Calculated properties

When the (110) C1b MnPtSb surface (11.0 Å film) is calculated with GGA-PBE, the surface energy is 1.01 J/m^2. We ran HSE06@PBE on a two-dimensional crystal of α-GeSe (4 layers) and found that its ionization potential (IP) is 4.77 eV. In experiments on GeSe (orthorhombic (GeS-type, Pnma)), the ionisation energy is 5.47 eV (photoemission). We ran HSE06@PBE on the (010) M'-YTaO₄ surface (P2/c) (5.5 Å film) and found that its calculated minimum direct band gap is 6.614 eV. Measurements on bulk YTaO4 (C2/c) find an optical gap of 5.0 eV (single crystal, absorption edge from Tauc plots of polarized transmittance). We ran WC on N-site F (F(N)) (site 2 of 4) in TaNb₆N₇ (P6̄m2) (14.3% F) (remark: doubtful) and found that its net spin magnetisation per cell is 0.144 μB and its maximum local spin moment is 0.063 μB. We ran PET-OMat-S (machine-learned potential) on the (100) LiCoPO₄ surface (I4̄) (9.5 Å film) and found that its surface energy is 0.62 J/m^2. When C-site Se (Se(C)) (site 3 of 3) in Zr₄MoC₅ (R3̄m) (20% Se) is calculated with GGA-PBE, the lattice constant a is 3.342 Å, the c-axis length is 43.38 Å, the average nearest-neighbor distance at the 6-coordinate dopant site is 2.820 Å and the change in cell volume per atom is 12.36 %. We ran r²SCAN on Zr-site Hf (Hf(Zr)) in AlB2-type ZrB₂ (1 in 8) and found that its lattice constant a is 3.163 Å, its c-axis length is 3.543 Å, its average nearest-neighbor distance at the 12-coordinate dopant site is 2.535 Å and its change in cell volume per atom is -0.528 %. When the neutral H interstitial (Hᵢ) in hcp Zr (36-atom cell) is calculated with rSCAN, the DOS within ~0.4 eV of EF is 0.954 states/eV per atom. When Si₃GeO₈ (C2) is calculated with GGA-PBEsol, the mean bond length at the Si site for 4-fold coordination is 1.623 Å and the mean bond length at the Ge site for 4-fold coordination is 1.742 Å. When Sn₃GeO₄ (I4mm) is calculated with HSE06@PBE, the calculated E_gap is 0.93 eV. We ran r²SCAN on ZrCuSiAs (P4/nmm) and found that its average volume per atom is 16.2 Å^3/atom. When a neutral Sb vacancy (V(Sb)) (next to 1 Al and 3 Ga) in GaAlSb₂ (P3m1) (36-atom cell, from the pure elements) is calculated with MACE-MPA-0 (machine-learned potential), the formation energy is 2.74 eV. We ran HSE on S-site Sb (Sb(S)) in a sheet of HfS₂ (4.17% Sb) and found that its maximum local spin moment is 0.284 μB. We ran r²SCAN on In-site Si (Si(In)) in HgIn (R3̄m) (under +2.4% of biaxial strain in the (0001) plane, 4% Si) and found that its DOS within ~0.4 eV of EF is 0.393 states/eV per atom. We ran rev-vdW-DF2 on a sheet of scacchite (MnCl2) (R-3m) (2 layers) (remark: not the ground state) and found that its maximum local spin moment is 4.436 μB. We ran GGA-PBEsol on AsTaO₄ (Pc) and found that its average volume per atom is 12.7 Å^3/atom.